At the r2SCAN+rVV10 level, Sc2GaS (Cmcm) shows a shear modulus of elasticity of 62 GPa and a modulus of elasticity of 152 GPa.
At the DD-r2SCANH with spin-orbit coupling level, In$_2$ZrSe$_3$ (P2$_1$/m, monoclinic) shows a calculated E$_g$ of 0.67 eV.
At the r2SCAN+DMFT at 600 K with J = 1.1 eV and a fixed double counting level, Mn$_3$CoSi$_4$ (R3, rhombohedral) (j: 1.1, double counting: fixed, bands: r2scan, kelvin: 600) shows a relative change in resistivity for a tenfold reduction in the assumed scattering rate of 10 % and a paramagnetic DMFT electronic thermal conductivity at 600 K of 6.0 W/m-K.
At the self-consistent phonons (a learned potential corrected by r2SCAN, on DFT's structure as the potential relaxed it when warm) level, galena (PbS) (Fm$\bar{3}$m, cubic) (temperature: 300) shows a lowest static phonon frequency in the supercell at room temperature (SCPH, r2SCAN-corrected potential) of 27 cm^-1, a SCPH static frequency of the lowest cell-doubling phonon at room temperature with an r2SCAN-corrected MLIP of 40 cm^-1, a lowest static optical phonon frequency at Γ (SCPH, r²SCAN-corrected potential, 300 K) of 64 cm^-1, a lowest optical ω$_{static}$(Γ), if polar (SCPH, 300 K, r2SCAN-corrected MLP) of 64 cm^-1, an anharmonicity measure σ including zero-point motion at room temperature from SCPH with an r2SCAN-corrected potential of 0.37 and a F$_{vib}$(300 K, SCPH, r2SCAN-corrected MLIP) of -62.2 meV per atom.
According to Boltzmann equation in r2SCAN, with As's mass set to 28.1, zircon-type YAsO4 (I41/amd) (temperature: 300, grain: 20, mass of: As, mass: 28.1) has a directionally averaged κ$_L$ at room temperature from the r2SCAN phonon BTE with one element's mass altered of 13.49 W/m-K, a largest eigenvalue of κ$_{lat}$ (r2SCAN, phonon BTE, T = 300 K, one element's mass altered) of 16.71 W/m-K, a lattice thermal conductivity along the least conductive direction at room temperature (BTE, r2SCAN, one element's atomic mass modified) of 11.87 W/m-K, a κ$_{lat}$ anisotropy ratio (max/min) at room temperature from the r2SCAN phonon BTE with mass substitution on a single element of 1.41, a direction-averaged κ$_L$ at room temperature without isotope scattering (r2SCAN phonon BTE, modified atomic mass for one element) of 13.50 W/m-K and a mean phonon Γ/ω at room temperature (r2SCAN BTE, atomic mass of one species altered) of 1.39 %.
According to DFT-r2SCAN, Zr$_4$N$_3$ (C2/m, monoclinic) has a relative spread of the superconducting gap over the Fermi surface (r2SCAN, with any SOC correction) of 47 %, a r2SCAN London penetration depth λ$_L$ in the clean limit, including any SOC correction of 60 nm, a r2SCAN superconducting coherence length in the clean limit, including any spin-orbit correction of 372 nm, an electron–phonon coupling constant times mean square phonon energy (r2SCAN, including any spin–orbit correction) of 617 meV² and a logarithmic average phonon frequency ω$_{log}$ of 27.8 meV.
According to phonons alone in r2SCAN, at 300 K, Y$_3$ZrN$_4$ (Cmmm, orthorhombic) has an electron λ$_{mfp}$ (300 K, r2SCAN) of 12.2 nm.
According to HSE06+D3, InBr2 (Pnna) has an enthalpy of formation of -0.86 eV per atom.
According to strained cells' levels (r2SCAN, without spin-orbit coupling), MgCd$_4$S$_5$ (I$\bar{4}$, tetragonal) has a DP constant for holes of 1.0 eV.
At the phonons at Γ and the response to a field (r2SCAN+rVV10) level, Sr3In2P4 (Pnnm) shows an ε$_s$ (AMSET input) of 15.7 and an effective polar optical phonon energy of 31 meV.
According to DFT-r2SCAN, AgZn$_2$InTe$_4$ (I$\bar{4}$, tetragonal) has a cell volume per atom of 31.1 Å3/atom.
At the Boltzmann equation in r2SCAN level, BiAl(BO3)2 (#148) (temperature: 300) shows a direction-averaged lattice contribution to the thermal conductivity at room temperature from Boltzmann transport theory at the r2SCAN level of 8.06 W/m-K, a worst-direction phonon thermal conductivity k$_{ph}$ at room temperature (Boltzmann transport, r2SCAN) of 6.50 W/m-K, an anisotropy factor κ$_{lat}$(max)/κ$_{lat}$(min) at room temperature from the BTE with the r2SCAN meta-GGA of 1.36, a mode-averaged phonon linewidth normalized by frequency at room temperature with the r2SCAN meta-GGA of 1.6 % and a relative coherence contribution to the lattice thermal conductivity at room temperature (BTE, r2SCAN) of 6.00 %.
According to DFT-r2SCAN, Cu$_2$Ga$_2$Te$_3$S (C2, monoclinic) has a compression modulus of 60 GPa.
At the DFT-r2SCAN level, Zn$_3$BeTe$_4$ (P$\bar{4}$3m, cubic) shows an a-axis lattice thermal conductivity at room temperature (r2SCAN, phonon BTE) of 15.35 W/m-K, a κ$_L$ along b at room temperature (r2SCAN, phonon BTE) of 15.35 W/m-K, a c-axis lattice thermal conductivity at room temperature from the Boltzmann transport equation with r2SCAN of 15.35 W/m-K, a phonon mean free path at which the normalized cumulative κ$_L$ reaches 0.5 (BTE with r2SCAN, T = 300 K) of 200.1 nm, an average lattice thermal conductivity κ$_L$ at room temperature without isotope scattering (Boltzmann transport equation, r2SCAN) of 16.21 W/m-K and a Γ$_{4ph}$/Γ$_{total}$ of heat-carrying phonons at room temperature (r2SCAN, BTE) of 14.7 %.
In the lab, Ca3Al2O6 (Pa-3) shows a density of 3.04 g/cm³ (293 K). At the r2SCANh level, Ca$_3$Al$_2$O$_6$ (P2$_1$, monoclinic) shows a calculated lowest direct bandgap of 5.72 eV, a ρ$_{calc}$ of 3.00 g/cc and an energy above the convex hull of competing phases of 85 meV per atom.
At the DFT-r2SCAN level, the (10$\bar{1}$4) surface of Na$_5$Pd$_2$Tl$_5$ (R$\bar{3}$m, rhombohedral) (remark: perhaps lowered by a distortion) shows a surface formation energy of 0.44 J/m².
In experiments on CuGaS2 (I-42d), the volume is 18.75 Å³/atom (diffraction). According to r2SCAN+rVV10, at 300 K with vibrations, chalcopyrite CuGaS$_2$ has a vibrationally corrected r²SCAN volume at room temperature of 18.56 Å3/atom.
According to HSE06, on the structure from r2SCAN+U, of the electrons alone, at long wavelengths, Cu$_2$CoSiO$_5$ (C2/m, monoclinic) has an optical birefringence of 0.077 and a refractive index of 1.895.
At the DFT-r2SCAN level, the (0001) surface of InSbTe$_3$ (R3m, rhombohedral) shows a surface formation energy of 0.05 J/m².
According to r2SCAN, for the best-conducting or the mean polarisation, Heusler Co2HfSn (Fm-3m) (remark: above a zero of ε1 at 0.69 eV that is too damped to count) has a lowest plasmon energy for the electric field along the most conductive direction or averaged over directions of 17.78 eV.
At the G0W0 with spin-orbit coupling level, anti-Ruddlesden–Popper Ca$_4$Bi$_2$O shows a calculated E$_g$ of 1.48 eV.
According to DFT-r2SCAN, the (010) surface of β-NaGaO$_2$ has a surface formation energy of 1.25 J/m².
At the DD-r2SCANH with spin-orbit coupling level, CaHfGeO$_5$ (C2/c, monoclinic) shows a calculated E$_g$ of 7.06 eV.
At the DFT-PBEsol level, BiPdSe (P213) shows a compression modulus of 95 GPa.